{"formula": "GaSe", "sg": "P-6m2", "xc": "GW (G₀W₀@PBEsol)", "calculated smallest direct gap [eV]": 1.590, "experiment": "smallest direct gap = 2.13 eV (10 K, quoted from Cingolani 1988)"}
{"formula": "ordered Ta₀.₅Nb₀.₅Ga₃", "sg": "P4/mmm", "xc": "LDA", "density of states within about 0.2 eV of the Fermi level [states/eV per atom]": 0.161}
{"formula": "HfS2", "case": "sheet", "xc": "r2SCAN", "mean in-plane Young's modulus of the sheet [N/m]": 85.70}
{"formula": "Ti6CN5", "sg": "C2/m", "xc": "PBE", "density of states within about 0.4 eV of the Fermi level [states/eV per atom]": 0.375}